DFT results

rVV10 run on C6H12N2PdS4 (No. 2), at 3 GPa finished: volume = 9.7 Å³/atom
SevenNet-0 (machine-learned potential) run on PtCoNi (No. 156) (remark: without LO-TO splitting) finished: highest zone-center phonon = 280 cm-1
DFT-PBEsol run on Co4NiCu3 (No. 166), at 7.5 GPa finished: magnetic moment = 0.84 μB/atom
HSE06+D3(BJ) run on ScBN2 (No. 11) (remark: doubtful: it includes the strain energy of another functional's geometry) finished: formation energy = -0.56 eV/atom
DFT-r2SCAN run on SiGe2 (No. 20) finished: shear modulus (Hill average) = 60.70 GPa, Young's modulus (Hill average) = 141.5 GPa, Poisson's ratio (Hill average) = 0.166, Vickers hardness (empirical estimate) = 9.165 GPa, longitudinal speed of sound in a polycrystal = 5.609 km/s
DFT-HSE06 run on MnFe5Co6 (No. 65) finished: computed band gap = 0.00 eV
TASK run on LaClAt2 (R3m), +3% biaxial strain in the (0001) plane finished: hole mass (harmonic mean over directions) = 0.654 m_e
DFT-r2SCAN run on AlTaO4 (No. 63) finished: formation energy = -3.05 eV/atom
DFT (LDA) run on NbCo2Si (No. 225) finished: density of states within about 0.2 eV of the Fermi level = 1.167 states/eV per atom, mean Fermi velocity = 1.876 10⁵ m/s, spin polarisation near the Fermi level = -49.29 %, largest spin moment on one atom = 0.604 μB
r2SCAN+D3(BJ) run on ordered GaSe0.75S0.25 (No. 8), Cm order with 44% unlike pairs finished: energy relative to the Cm order with 39% unlike pairs = -1.355 meV/atom
PET-OMAD-S (machine-learned potential) run on CaPb2S3 (No. 139) (remark: without LO-TO splitting) finished: highest zone-center phonon = 221 cm-1
DFT (LDA) run on Sc2H2FBr3 (No. 156), +4.5% shear strain between [11-20] and [0001] finished: computed band gap = 2.82 eV
PET-MAD-S 1.6 (machine-learned potential) run on CdTa2Mo (No. 123) finished: shear modulus (Hill average) = 60.19 GPa, Young's modulus (Hill average) = 158.7 GPa, elastic constant C11 = 226.4 GPa, elastic constant C12 = 122.7 GPa, elastic constant C13 = 125.4 GPa, elastic constant C33 = 149.5 GPa
optPBE-vdW run on FeCoNi5 (No. 160) finished: density of states within about 0.2 eV of the Fermi level = 1.157 states/eV per atom, spin polarisation near the Fermi level = -68.24 %, largest spin moment on one atom = 2.408 μB
DFT (LDA) run on NbPt3 (No. 221), -0.75% uniaxial strain along [001] finished: density of states within about 0.2 eV of the Fermi level = 1.365 states/eV per atom, mean Fermi velocity = 2.507 10⁵ m/s
PET-OMat-S (machine-learned potential) run on SC16 GaAs finished: volume = 21.9 Å³/atom [observed: GaAs (F-43m): volume 22.59 Å³/atom (diffraction)]